Simulation summary

According to DFT (PBEsol), Ga4Ni3PdPt4 in Cm has a formation energy of -0.44 eV per atom.
At the optB88-vdW level, FeGeIrMo in R3m (remark: doubtful: it includes the strain energy of another functional's geometry) shows a formation energy of 0.03 eV per atom.
According to DFT (PBEsol), PbHgS2 in I-42d has a formation energy of -0.21 eV per atom.
At the r²SCAN+D3(BJ) level, copper metagermanate in R3c (remark: doubtful: it includes the strain energy of another functional's geometry) shows a formation energy of -1.25 eV per atom.
According to DFT (r2SCAN), O3PbZn in R32 (R32 order with 57% unlike pairs) has a formation energy of -1.21 eV per atom.
According to MACE-MPA-0 (machine-learned potential), Mg4Pt2SrY in Amm2 has a formation energy of -0.65 eV per atom.
According to DFT (PBEsol), O8Ti3V in C222 has a formation energy of -2.96 eV per atom.
According to DFT (r2SCAN), CoPt in P-3m1 has a formation energy of -0.07 eV per atom. In the lab, CoPt (P4/mmm) shows a formation enthalpy of -25 kJ/mol (thermochemical compilation).
At the MS0 level, Al3Pd2 in P63/mmc shows a formation energy of -0.66 eV per atom.
According to DFT (r2SCAN), TiWO5 in Pmc21 (remark: doubtful: it includes the strain energy of another functional's geometry) has a formation energy of -2.54 eV per atom.
According to r²SCAN+rVV10, Ge3S2Te4 in P3m1 (remark: doubtful: it includes the strain energy of another functional's geometry) has a formation energy of 0.02 eV per atom.
At the DFT (r2SCAN) level, Au5Sn in C2/m shows a formation energy of 0.00 eV per atom. Measurements on Au5Sn (ζ′, hcp, R32) find a formation enthalpy of -0.0601 eV/atom.
According to DFT (PBEsol), Au3Hf2Rh in P4mm has a formation energy of -0.70 eV per atom.
According to PET-MAD-S 1.6 (machine-learned potential), In2N4ScY in I-4m2 has a formation energy of -0.99 eV per atom.
According to r²SCAN+rVV10, C26H10N4O4 in P-1 has a formation energy of 0.04 eV per atom.
According to hybrid DFT (HSE06), CaAg4P2 in R-3m (remark: doubtful: it includes the strain energy of another functional's geometry) has a formation energy of -0.29 eV per atom.
At the PET-OMat-S (machine-learned potential) level, Ge2NiRuSr in I-4m2 shows a formation energy of -0.49 eV per atom.
At the DFT-LDA level, CoSi2Ti2 in P4/mbm shows a formation energy of -0.85 eV per atom.
At the MACE-MPA-0 (machine-learned potential) level, Au5NbPd3 in Imm2 shows a formation energy of -0.17 eV per atom.
According to DFT (PBEsol), CrCo2Sn in Fm-3m has a formation energy of 0.03 eV per atom.
At the DFT-LDA level, Ca3PbSe4 in Imma (remark: doubtful: it includes the strain energy of another functional's geometry) shows a formation energy of -1.67 eV per atom.
At the DFT (PBEsol) level, Co4Pd in R-3m (spins ferromagnetic) shows a formation energy of 0.09 eV per atom.
At the hybrid DFT (HSE06) level, PbHfS3 in Pm-3m shows a formation energy of -1.02 eV per atom.
According to DFT (PBEsol), Sn4Pb4SeSTe6 in P-1 has a formation energy of -0.36 eV per atom.